Computed values

Measurements on Zr (P63/mmc) find a bulk modulus of 94.9 GPa (hcp). At the HSEsol level, α-Zr shows a compression modulus of 103 GPa.
At the HSEsol level, Nd3Te4 [I-43d] shows an E_f of -1.71 eV per atom.
Experiment gives CaGeO3 (Pnma) a = 5.27 Å (single crystal, 295 K, single-crystal XRD, on the paper's own axes). According to r2SCAN+D3, CaGeO₃ perovskite [Pnma] has a unit-cell edge length a of 5.267 Å, a lattice constant b of 7.426 Å and a lattice parameter c of 5.245 Å.
In experiments on MgCO3 (R-3c), a = 4.633, c = 15.016 Å (magnesite). According to AM05, calcite-type MgCO₃ has a unit-cell edge length a of 4.660 Å and a lattice parameter c of 15.073 Å.